First-principles data

Task: estimate the DFT-PBE result for Sc2PBr (space group P4/mmm) (remark: without LO-TO splitting).
Answer: highest Γ-point phonon frequency 195 cm-1

Task: estimate the PET-OMat-S (machine-learned potential) result for Si7 Sn3 (space group R3m, #160).
Answer: mean atomic volume 24.7 Å3/atom

Q: What does DFT-PBEsol give for alpha-quartz BeF2 (space group P3121) (remark: without LO-TO splitting)?
A: The highest Γ-point phonon frequency is 859 cm-1.

Q: What does DFT (LDA) give for F4 Hg1 Mg1 (space group Cmmm, #65) (ε_biax = -1.6% in the (100) plane)?
A: The mean atomic volume is 12.9 Å3/atom.

When MgTiO3 (R-3) is measured, the band gap is 3.7 eV (298 K).
Q: What does PBE0 give for geikielite (MgTiO3) (space group R-3)?
A: The calculated band-gap energy is 5.95 eV.

Experimentally, unstrained Cr2 K3 Na1 O8 (hexagonal, P-3m1) has a refractive index of 1.7278 (at 589 nm, in the basal plane).
Q: What does DFT-PBEsol give for Cr2 K3 Na1 O8 (space group P3̄m1, #164) (uniaxial strain ε = +1% along [0001])?
A: The lowest optical-branch frequency at the BZ center (negative for an imaginary mode) is 16.50 cm-1, the ε_∞ (isotropic average) is 2.840, the long-wavelength index of refraction (isotropic average) is 1.685 and the optical anisotropy Δn (n_e − n_o) is 0.009.

Q: What does DFT-r2SCAN give for Hf1 N6 W5 (space group P3̄1m, #162)?
A: The mean atomic volume is 10.3 Å3/atom.

Task: estimate the DFT-PBE result for CuAu-type InGaAs₂ (remark: doubtful: the run may have ended in a false, metastable or unconverged electronic or spin state).
Answer: isotropic aggregate V_P 4.205 km s⁻¹, v_t (polycrystal) 2.355 km s⁻¹ and elastic-constant Debye temperature T_D 261.3 K

Task: estimate the MACE-MPA-0+D3(BJ) (machine-learned potential) result for In1 N4 Y3 (space group C2/m, #12) (ordered C2/m structure with 46% unlike-atom pairs).
Answer: mean atomic volume 14.0 Å3/atom

Q: What does DFT-r2SCAN give for Pt6Ge2Si (space group P-62m) (+2% uniaxial strain along [1-100])?
A: The DOS near E_F (about ±0.2 eV) is 0.191 states/eV per atom.

Task: estimate the DFT-PBE result for Al1 Ga5 N5 P1 (space group Cm, #8) (uniaxial [010] strain of +1%, laterally clamped).
Answer: strain energy E_s 1.053 meV atom⁻¹ and axial stress under uniaxial loading (tensile positive) 2.723 GPa

Task: estimate the DFT (LDA) result for a sheet of GeTe.
Answer: hole eff. mass (directional harmonic avg.) 0.078 m_0

Task: estimate the DFT-PBE result for GaAl3N4 (space group Pm) (Pm order with 38% unlike pairs) (remark: doubtful: it includes the strain energy of another functional's geometry).
Answer: total energy with respect to the Pm configuration with 33% unlike-atom pairs -0.675 meV atom⁻¹

In the lab, NbN (Fm-3m) shows a volume of 10.57 Å³/atom (diffraction).
Q: What does DFT-PBEsol give for niobium nitride (space group Fm3̄m, #225)?
A: The mean atomic volume is 10.5 Å3/atom.

Q: What does PBE+U give for Ag4 Co2 K2 O5 (space group P2₁/c, #14)?
A: The magnetic moment is 0.00 μB per atom.

Experimentally, PbTe (Fm-3m) has a volume of 33.60 Å³/atom (diffraction).
Task: estimate the DFT (LDA) result for rock-salt lead telluride (space group Fm3̄m, #225).
Answer: mean atomic volume 32.6 Å3/atom

Q: What does DFT (LDA) give for SiSn (space group Fm-3m) (remark: doubtful: it includes the strain energy of another functional's geometry)?
A: The energy relative to the R3̄m phase is 56.19 meV atom⁻¹.

Task: estimate the DFT-r2SCAN result for La1 Li1 O7 V2 (space group I4̄m2, #119) (uniaxial strain ε = +2% along [110]) (remark: doubtful).
Answer: hole eff. mass (directional harmonic avg.) 1.445 m_0

Task: estimate the DFT-PBEsol result for titanium aluminide (space group Pm3̄m, #221) (cell parameters taken from ScAl).
Answer: DOS near E_F (about ±0.2 eV) 1.470 states/eV per atom and Fermi velocity averaged over the Fermi surface 2.413 10⁵ m/s

Q: What does PBEsol0 give for lanthanum yttrium oxide (space group P3m1, #156)?
A: The calculated band-gap energy is 6.21 eV.

Task: estimate the MACE-MPA-0 (machine-learned potential) result for cupric oxide (space group P4₂/mmc, #131) (ε_biax = +1.5% in the (001) plane).
Answer: strain energy E_s 2.683 meV atom⁻¹ and mean biaxial stress (tension positive) 2.545 GPa

Task: estimate the PBEsol+D3(BJ) result for Cd1 S3 Se1 Zn3 (space group R3m, #160) (ε_biax = +3% in the (0001) plane, all other strains zero).
Answer: calculated band-gap energy 1.14 eV

Q: What does PET-OMat-S (machine-learned potential) give for Cd2Zn2S3Te (space group P3m1)?
A: The mean atomic volume is 25.3 Å3/atom.

Task: estimate the DFT-r2SCAN result for Co1 Fe7 (space group Im3̄m, #229) (ε_biax = +1% in the (001) plane).
Answer: magnetic moment 2.52 μB per atom

Q: What does DFT-PBEsol give for Sc4InN5 (space group C2/m) (+2% uniaxial strain along [100], other dimensions held)?
A: The average nearest-neighbour interatomic distance is 2.220 angstrom, the minimum first-shell coordination distance d_min of Sc is 2.199 angstrom and the longest center-to-vertex distance in the Sc coordination polyhedron is 2.280 angstrom.

Task: estimate the DFT-PBE result for Al2 O6 Sc1 Y1 (space group P3̄m1, #164) (remark: doubtful: it includes the strain energy of another functional's geometry).
Answer: ΔE_f -3.21 eV/atom

Q: What does CHGNet 0.3.0 (machine-learned potential) give for Cr1 Mg2 Mo1 O8 (space group Amm2, #38)?
A: The mean atomic volume is 13.4 Å3/atom.

Task: estimate the revPBE result for C3 Ta2 Zr1 (space group C2/m, #12) (ε_biax = +2.25% in the (001) plane, all other strains zero).
Answer: DOS near E_F (about ±0.4 eV) 0.303 states/eV per atom

Q: What does DFT-r2SCAN give for C2 Ge2 Hf1 Si3 (space group P3m1, #156)?
A: The DOS near E_F (about ±0.2 eV) is 0.254 states/eV per atom.

Task: estimate the DFT (LDA) result for Ge1 Si2 (space group P3m1, #156) (uniaxial strain ε = -1% along [0001]).
Answer: m_e* 0.26 m_0

Experimentally, Ag3Sb (Pmm2) has a formation enthalpy of -0.5199 kJ/mol (powder, EMF).
Q: What does DFT-PBEsol give for Ag3Sb (space group Pmm2)?
A: The ΔE_f is 0.07 eV/atom.

Q: What does DFT (LDA) give for LiBSe2 (space group P3m1)?
A: The density ρ is 4.242 g/cc, the average nearest-neighbour interatomic distance is 2.080 angstrom, the cell parameter a is 3.505 angstrom, the c lattice constant is 6.462 angstrom and the average distance from the Se site to its first coordination shell is 2.132 angstrom.